Calculated properties

Task: estimate the PET-OMat-S (machine-learned potential) result for L10 CuAu (#123) ((001) in-plane biaxial strain of +0.5%).
Answer: volume per atom 14.9 Å³/atom
As measured, unstrained CuAu (P4/mmm) has a volume of 14.39 Å³/atom (diffraction).